First-principles data

Within r²SCAN+rVV10, tetragonal Ni2SrAs2 [I4/mmm] is found to have a formation energy from the elements of -0.74 eV/atom.
trigonal Ag2SrSe2 [P-3m1] was studied in DD-RSH-CAM with spin-orbit coupling, where its calculated DD-RSH-CAM minimum direct gap minus fundamental gap equals 0.00 eV.
Within rev-vdW-DF2, trigonal Nb3TeI3Cl4 [P3m1] is found to have a calculated bandgap energy of 0.75 eV.
rhombohedral Lu4Ba3O9 [R3] was studied in DFT (r2SCAN), where its atomic volume equals 16.1 Å³ per atom. In experiments on it, the volume is 16.24 Å³/atom (diffraction).
monoclinic Ga9Sr19N9 [C2/m] was studied in r²SCAN+rVV10, where its crystal density equals 4.37 g cm⁻³, its formation energy ΔEcp relative to the most competing phases equals 63 meV/atom, its atomisation energy per atom equals 3.55 eV/atom and its total DOS at the Fermi energy equals 0.19 per eV per atom.
Within G0W0 with the Bethe-Salpeter equation (from r²SCAN), zircon-type ZrSiO4 (remark: estimated for the indirect exciton, with the direct one at 6.52 eV) is found to have a calculated optical bandgap at the G0W0/BSE level of 6.23 eV. As measured, ZrSiO4 (I41/amd) has a band gap of 7.1 eV (estimate from synchrotron-excited luminescence spectra).
Within hybrid DFT (HSE06), tetragonal Tl3GeF7 [P4/mbm] is found to have a calculated Eg (direct) of 4.67 eV and a calculated SOC-corrected band gap of 4.44 eV.
Zn16Si17Sb31 [C2] (no spin) was studied in HSEsol, where its calculated bandgap energy equals 0.00 eV.
triclinic TiCa4N4 [P-1] was studied in hybrid DFT (HSE06), where its lowest antisite pair formation energy equals 2.44 eV.
Within r²SCAN+rVV10, Mg3Ni2Al9 [Immm] is found to have a net spin moment of 0.00 μB/atom.
The (11-2) face of alpha-ZnK2Br4 was studied in r²SCAN+rVV10, where its γ_surf equals 0.21 J m⁻².
Within DFT (r2SCAN), tetragonal SnRh3B [I4/mcm] is found to have a bulk elastic modulus of 217 GPa.
Within DFT (r2SCAN), the (001) face of tetragonal Mn2SmSi2 [I4/mmm] is found to have a γ_surf of 1.67 J m⁻².
Si_i in tetragonal Au2Pd5Ta [I4/mmm] was studied in DFT (r2SCAN), where its single-atom silicon binding energy in the host equals -1.01 eV, its volume occupied by a single inserted Si atom equals 23.1 Å3 and its change in total magnetic moment of the cell on adding one Si atom equals 0.00 μB.
Ag2BeSnS4 [I-42m] was studied in the study of doping limits (r²SCAN+rVV10, against HSE06's band edges), where its n-type doping limit below the CBM equals 0.14 eV and its Fermi-level limit for hole doping, measured upward from the top of the valence band equals -0.03 eV.
Cs3Zr2I9 [P63/mmc] was studied in r²SCAN+rVV10, where its formation energy from the elements equals -1.43 eV/atom.
tetragonal ordered Sn0.5Ge0.5O2 [I41md] was studied in DFT (r2SCAN), where its formation energy from the elements equals -1.79 eV/atom.
tetragonal Sn2FeHf4 [I4/mcm] was studied in DFT (r2SCAN), where its formation energy from the elements equals -0.24 eV/atom.
Pd4Cu3Ge [I4/mmm] was studied in DFT (r2SCAN), where its net spin moment equals 0.00 μB/atom.
tetragonal InAg5Ca [I-4m2] was studied in DFT (r2SCAN), where its atomic volume equals 20.2 Å³ per atom.
Within DFT (r2SCAN), hexagonal Al3Rh2La [P6/mmm] is found to have a bulk elastic modulus of 125 GPa.
orthorhombic Pd4GeSb [Pnma] was studied in RPBE (remark: on (001)), where its EDL capacitance calculated with the RPBE functional equals 15.4 μF/cm² and its E_pzc from RPBE equals -0.20 V.
Within r²SCAN+U, La6MoO12 [R-3] is found to have a formation energy from the elements of -3.47 eV/atom.
Within DFT (r2SCAN), the (001) surface of BaLa4Ag5 [P4/mmm] is found to have a γ_surf of 0.63 J m⁻².